Simulation summary

| Crystal | Symmetry | Case | Theory | Remark | Result | measured |
|---|---|---|---|---|---|---|
| layered hexagonal (held flat) GaN with O on 12.5% of anion sites and compensating vacancies on 4.17% of cation sites | - | Ga46N42O6 cell at its equilibrium lattice parameters | r2SCAN+rVV10 | not checked against measurements | a 3.304 Å; lattice parameter c 4.648 Å | - |
| wurtzite Al0.75Sc0.25N:Si with 18.8% cation-site substitution and 6.25% of cation sites vacant for charge compensation | - | zero external stress, random alloy modelled by one Al24Sc12Si9N48 SQS | DFT (PBEsol) | not checked against measurements | a 3.233 Å; lattice parameter c 4.826 Å | - |
| wurtzite GaN with Sc on 45.8% of the cation sites | - | stress-free, one quasi-random Ga26Sc22N48 cell | DFT (PBEsol) | - | a 3.351 Å; lattice parameter c 5.158 Å | - |
| Lu-doped layered hexagonal AlN (16.7% of cation sites, layers held flat) | - | film constrained in plane to the (0001) net of the wurtzite phase, equibiaxial strain +3%, alloy modeled by one Al40Lu8N48 SQS | r2SCAN+rVV10 | not checked against measurements | a 3.303 Å; lattice parameter c 4.410 Å | - |
| Ga-doped layered hexagonal Al0.67Sc0.33N (8.33% of cation sites, layers held flat) | - | film constrained in plane to the (0001) net of the wurtzite phase, equibiaxial strain +3%, alloy modeled by one Al28Sc16Ga4N48 SQS | DFT (LDA) | not checked against measurements | a 3.345 Å; lattice parameter c 4.328 Å | - |
| polar orthorhombic (Pca21) HfO2 | - | (001) film at -1% biaxial strain | r2SCAN+rVV10 | not checked against measurements | a 5.179 Å; lattice constant b 4.968 Å; lattice parameter c 5.075 Å | - |
| Ruddlesden-Popper Ba2ZrO4 | - | (001) film at +2% biaxial strain, space group P42/ncm, the ideal Ruddlesden-Popper cell's axes a ≤ b | r2SCAN+rVV10 | not checked against measurements | lattice constant a 4.266 Å; lattice parameter b 4.266 Å; c 13.251 Å; V per formula unit 120.58 Å^3; ⟨B–X–B⟩ angle (B = octahedral cation, X = bridging anion) 178.0 ° | - |
| yttrium nickel boride YNi4B | #191 | - | DFT (r2SCAN) | - | lattice constant a 4.9443 Å; c 6.8858 Å | - |
| Y-doped layered hexagonal GaN (33.3% of cation sites, layers held flat) | - | film constrained in plane to the (0001) net of the wurtzite phase, equibiaxial strain +2%, alloy modeled by one Ga32Y16N48 SQS | DFT (r2SCAN) | not checked against measurements | a 3.473 Å; lattice parameter c 5.009 Å | - |
| ZrO2 (Pca2₁) doped with Ti at 12.5% of the cation sublattice | - | (111) film, +2% biaxial strain, one Zr28Ti4O64 SQS | DFT (PBEsol) | not checked against measurements | a 5.316 Å; lattice constant b 5.038 Å; lattice parameter c 5.069 Å | - |
| wurtzite-type GaN with boron substituted on 16.7% of the cation sites | - | (0001) film, +3% biaxial strain, one Ga40B8N48 SQS | DFT (r2SCAN) | not checked against measurements | a 3.169 Å; lattice parameter c 4.959 Å | - |
| polar Pca2₁ Hf0.5Zr0.5O2 with cation-site fractions of 6.25% Ca and 12.5% Nb | - | zero external stress, random alloy modelled by one Hf13Zr13Nb4Ca2O64 SQS | r2SCAN+rVV10 | not checked against measurements | a 5.256 Å; lattice constant b 5.033 Å; lattice parameter c 5.070 Å | - |
| wurtzite-type GaN with yttrium substituted on 8.33% of the cation sites | - | (0001) film, 0% biaxial strain, one Ga44Y4N48 SQS | DFT (LDA) | not checked against measurements | a 3.206 Å; lattice parameter c 5.172 Å | - |
| Sr-site-substituted SrTiO3 in the perovskite structure (1 Mg per 4 f.u.) | - | stress-free, space group Pm, pseudocubic axes a ≤ b ≤ c | DFT (LDA) | not checked against measurements | lattice constant a 3.803 Å; lattice parameter b 3.807 Å; c 3.907 Å; V per formula unit 56.55 Å^3; ⟨B–X–B⟩ angle (B = octahedral cation, X = bridging anion) 159.0 °; max(abs(α − 90°), abs(β − 90°), abs(γ − 90°)) 1.3 ° | - |
| V,N-codoped polar orthorhombic ZrO2 (Pca2₁) with V on 12.5% of cation sites and N on 6.25% of anion sites | - | zero external stress, random alloy modelled by one Zr28V4O60N4 SQS | hybrid DFT (HSE06) | not checked against measurements; the polar phase is strongly distorted; a more distorted form of the stress-free polar phase is lower | a 5.331 Å; lattice constant b 5.025 Å; lattice parameter c 5.075 Å | - |
| polar orthorhombic (space group No. 29) ZrO2 co-substituted with La (3.12% of cation sites) and Al (3.12% of cation sites) plus compensating O-site vacancies (1.56% of O sites) | - | zero external stress, random alloy modelled by one Zr30LaAlO63 SQS | hybrid DFT (HSE06) | not checked against measurements | a 5.267 Å; lattice constant b 5.050 Å; lattice parameter c 5.104 Å | - |
| polar orthorhombic (space group No. 29) Hf0.5Zr0.5O2 co-substituted with Gd (6.25% of cation sites) and Ga (6.25% of cation sites) plus compensating O-site vacancies (3.12% of O sites) | - | zero external stress, random alloy modelled by one Hf14Zr14Gd2Ga2O62 SQS | DFT (PBEsol) | not checked against measurements | a 5.235 Å; lattice constant b 5.062 Å; lattice parameter c 5.074 Å | - |
| rutile-structured TiO2 with 2 aluminum substituted for titanium and 1 missing oxygen atom per 8 formula units | - | most stable configuration found, (110)-oriented film at 50% of the strain needed to lattice-match IrO2, Cm symmetry, axes of the ideal rutile cell (a ≤ b) | DFT (PBEsol) | not checked against measurements | lattice constant a 4.500 Å; lattice parameter b 4.500 Å; c 3.052 Å; V per formula unit 30.89 Å^3; max(abs(α − 90°), abs(β − 90°), abs(γ − 90°)) 1.6 ° | - |
| Heusler InNi2Mg | - | - | RPBE | - | lattice constant a 6.261 Å | a = 6.167 Å (Cu2MnAl type) |
| Ga and Gd co-doped wurtzite AlN (16.7% and 16.7% of cation sites, respectively) | - | zero external stress, random alloy modelled by one Al32Ga8Gd8N48 SQS | DFT (PBEsol) | not checked against measurements | a 3.245 Å; lattice parameter c 5.140 Å | - |
| C54 TiGe2 | Fddd | with a the shortest axis and c the longest | DFT (r2SCAN) | - | lattice constant a 5.0338 Å; lattice parameter b 8.6211 Å; c 8.747 Å | a = 8.611, b = 5.031, c = 8.789 Å (powder XRD, on the paper's own axes) |
| Li-Ru-Ga compound LiRuGa2 | #225 | - | DFT (r2SCAN) | - | lattice constant a 6.0014 Å | a = 6.077 Å (diffraction) |
| Sc-doped layered hexagonal GaN (33.3% of cation sites, layers held flat) | - | film constrained in plane to the (0001) net of the wurtzite phase, equibiaxial strain +2%, alloy modeled by one Ga32Sc16N48 SQS | DFT (PBEsol) | not checked against measurements | a 3.365 Å; lattice parameter c 4.684 Å | - |
| polar Pca2₁ HfO2 containing In on 6.25% of cation sites together with compensating O-site vacancies on 1.56% of O sites | - | (111) film, -2% biaxial strain, one Hf30In2O63 SQS | DFT (PBEsol) | not checked against measurements | a 5.192 Å; lattice constant b 4.993 Å; lattice parameter c 5.031 Å | - |